DFT results

With r²SCAN, we obtain for Nb3V3C4 in P4mm (at 2.5 GPa) a magnetic moment of 0.20 μB per atom.

Calculations on AlH₄Li in P4̄3m, No. 215 (biaxially strained by -0.75% in the (110) plane) with HSE06@PBE yield a theoretical smallest direct gap of 6.517 eV.

Calculations on Al₄Ni₃Pt in P4/mmm, No. 123 with PET-MAD-S 1.6 (machine-learned potential) yield a cell volume per atom of 12.4 Å³ per atom.

With PET-OMAD-S (machine-learned potential), we obtain for GeSi3 in R3m (at 1 GPa) (remark: without LO-TO splitting) a highest phonon wavenumber at q = 0 (without LO–TO splitting) of 495 1/cm. In the lab, Si0.75Ge0.25 (diamond-type random alloy, Fd-3m) shows a highest zone-centre phonon of 502 cm⁻¹ (film, 300 K, Raman scattering).

Calculations on CoCu₂Ni₃Sn₆ in P3̄m1, No. 164 with GGA-PBE (remark: doubtful: it includes the strain energy of another functional's geometry) yield an E_form of -0.12 eV per atom.

Calculations on Sc3InAl2N6 in P4mm (+0.8% biaxial strain in the (001) plane) with PBE0 yield a theoretical band gap Eg of 2.25 eV.

With SevenNet-l3i5 (machine-learned potential), we obtain for ordered Hg₀.₅Zn₀.₅Se in P3m1, No. 156 (uniaxially strained by +1% along [0001]) (remark: without LO-TO splitting) a highest phonon wavenumber at q = 0 (without LO–TO splitting) of 183 1/cm.

With GW (G₀W₀@PBE), we obtain for BrIn in Cmcm, No. 63 a theoretical band gap Eg of 1.88 eV. In experiments on it, the band gap is 2.13 eV (an indirect exciton gap, at 2 K, by wavelength-modulated absorption, on a single crystal).

With HSE06@PBE, we obtain for SnSi3O8 in P2/m (-1.5% uniaxial strain along [001]) a theoretical band gap Eg of 5.09 eV.

Calculations on CdO₃Zr in Pm3̄m, No. 221 with MACE-MPA-0 (machine-learned potential) yield an E_form of -2.24 eV per atom.

Calculations on HfMoN2 in P-3m1 (+2.25% uniaxial strain along [1-100], other dimensions held) with optB88-vdW (remark: doubtful) yield an average electron speed at the Fermi level of 3.266 10⁵ m/s.

With PBE+D3(BJ), we obtain for WMoS4 in P-6m2 (+2% uniaxial strain along [11-20]) an average transverse strain of -0.357 %.

Calculations on AlO₆Sn₂Ta in P4/mmm, No. 123 with GGA-PBEsol (remark: doubtful: it includes the strain energy of another functional's geometry) yield an E_form of -2.30 eV per atom.

Calculations on a free-standing 2D crystal of CdSe₂Sn (fixed SnHgSe₂ cell) with DFT-LDA yield a direction-averaged hole mass mh (harmonic mean) of 0.639 mₑ.

Calculations on hexagonal CW with MACE-MPA-0 (machine-learned potential) yield an elastic stiffness coefficient c44 of 231.1 GPa, a ν_VRH of 0.280, a longitudinal sound speed in the polycrystalline material of 7.260 km s⁻¹, a speed of sound (shear waves, polycrystal) of 4.013 km s⁻¹ and a Debye temperature (elastic) of 613.1 K. Experiment gives it a C44 of 328 GPa (single crystal, ultrasonic pulse-echo), a Poisson's ratio of 0.22 (298 K), a longitudinal speed of sound of 6655 m/s, or 6.655 km/s, a transverse speed of sound of 3980 m/s, or 3.98 km/s and a Debye temperature of 617 K (from elastic constants, per gram-atom of alloy).

Calculations on Mo₂NbO₈Ti in Cmm2, No. 35 with PET-OMat-S (machine-learned potential) (remark: doubtful: it relaxed to a cell whose proportions differ from the given one's by over 8%; without LO-TO splitting) yield a highest phonon wavenumber at q = 0 (without LO–TO splitting) of 760 1/cm.

With r²SCAN, we obtain for NiO₄W in P2/c, No. 13 (uniaxially strained by -3.6% along [001]) a cell volume per atom of 10.5 Å³ per atom. Measurements on unstrained NiO4W (P2/c) find a volume of 10.65 Å³/atom (diffraction).

With r2SCAN+D3(BJ), we obtain for Se in Pmma, No. 51 a bulk modulus of 37 GPa. Experimentally, Se (phase not stated) has a bulk modulus of 9.1 GPa (298 K, isothermal).

With MACE-MPA-0 (machine-learned potential), we obtain for AlGa₃InSb₅ in Imm2, No. 44 a Hill-averaged shear modulus GH of 23.77 GPa, an isotropic Young's modulus in the Voigt–Reuss–Hill (VRH) scheme of 61.20 GPa, a ν_VRH of 0.287, a HV (empirical estimate) of 3.590 GPa, a longitudinal sound speed in the polycrystalline material of 3.934 km s⁻¹ and a speed of sound (shear waves, polycrystal) of 2.150 km s⁻¹.

Calculations on OsPSb in Pmn21 with GGA-PBE yield a bulk modulus of 159 GPa.

With GGA-PBEsol, we obtain for Sn2SiC2 in R3m a cell volume per atom of 16.8 Å³ per atom.

Calculations on W2Co3Ag in R-3m with EAM (force field) yield a cell volume per atom of 14.0 Å³ per atom.

With WC, we obtain for CuS in P4₂/mmc, No. 131 (uniaxially strained by -0.8% along [100]) a N(E) within ~0.2 eV of EF of 0.377 states/eV per atom and an average electron speed at the Fermi level of 6.426 10⁵ m/s.

With GGA-PBE, we obtain for AlCoIr₂ in P3m1, No. 156 (remark: doubtful) a magnetic moment of 0.29 μB per atom.